First-principles data

* Fe4Au (I4/m): DFT (r2SCAN) calculated band gap 0.00 eV
* RbSrAsCl6 (P312): r2SCAN+rVV10 calculated band gap 3.83 eV
* Rb3Na2OsO6 (C2/m): hybrid DFT (HSE06) calculated band gap 1.25 eV
* Na3YNp2Se6 (C2/m): r2SCAN+rVV10 calculated band gap 0.73 eV
* ThCuSi (P-6m2): DFT (r2SCAN) calculated band gap 0.00 eV
* Zn2MnSbO6 (P1): hybrid DFT (HSE06) calculated band gap 2.90 eV
* RbTlAgCl6 (C2): hybrid DFT (HSE06) calculated band gap 1.66 eV
* RbLiZnSe2 (I-4m2): DFT (r2SCAN) calculated band gap 2.46 eV
* BaNb2O3(PO4)2 (R-3c): GW (G₀W₀@r2SCAN) calculated band gap 5.04 eV [experimental value: BaNb2O3(PO4)2 (R-3m): band gap 3.55 eV (powder, UV/Vis spectroscopy)]
* Na2PdTeO6 (P-31c): hybrid DFT (HSE06) calculated band gap 3.41 eV
* Ag2GeO3 (Cmc21): hybrid DFT (HSE06) calculated band gap 1.25 eV [experimental value: Ag2GeO3 (phase not stated): band gap 1.8 eV]
* C19H16ClNO (P-1): hybrid DFT (HSE06) calculated band gap 2.70 eV
* BaLaCuS3 (Pnma): hybrid DFT (HSE06) calculated band gap 2.19 eV
* Ag3MoO3F3 (R3): hybrid DFT (HSE06) calculated band gap 3.32 eV
* AgMgAsO4 (I-4): hybrid DFT (HSE06) calculated band gap 3.52 eV
* SrN (strontium mononitride) (C2/m): DFT (r2SCAN) calculated band gap 0.57 eV
* Eu2TaN3 (Cmc21): hybrid DFT (HSE06) calculated band gap 1.08 eV
* CuGeO3 (copper germanate) (P-1): hybrid DFT (HSE06) calculated band gap 3.86 eV [experimental value: CuGeO3 (Pmma): optical gap 3.5 eV (roughly, at an unstated temperature, from the absorption edge)]
* Rb2NaBr3 (C2/c): hybrid DFT (HSE06) calculated band gap 5.28 eV
* DyCuSn (P63/mmc): hybrid DFT (HSE06) (remark: 4f levels left out) calculated band gap 0.00 eV
* Cs2Pr2NpSe6 (C2/m): hybrid DFT (HSE06) (remark: 4f levels left out) calculated band gap 2.44 eV
* AgScTe2 (P-421m): hybrid DFT (HSE06) calculated band gap 1.00 eV
* C4H6O3S2 (P21/c): hybrid DFT (HSE06) calculated band gap 4.18 eV
* HfZrS (P3m1): hybrid DFT (HSE06) calculated band gap 0.00 eV
* K3AgCd2F9 (P-3m1): hybrid DFT (HSE06) calculated band gap 1.17 eV
* CaMg2VF8 (Cmmm): hybrid DFT (HSE06) calculated band gap 3.89 eV
* La2WO4(TeO3)2 (C2/c): hybrid DFT (HSE06) calculated band gap 4.83 eV
* Ba2Zn3Ga2 (C2/m): DFT (r2SCAN) calculated band gap 0.00 eV
* Cs2Hf2O5 (C2/m): hybrid DFT (HSE06) calculated band gap 5.41 eV
* LaBe3P3 (Pnma): hybrid DFT (HSE06) calculated band gap 0.00 eV
* Ba3GaSb3 (Pnma): r2SCAN+rVV10 calculated band gap 0.57 eV
* KCaSbCl6 (P312): r2SCAN+rVV10 calculated band gap 3.79 eV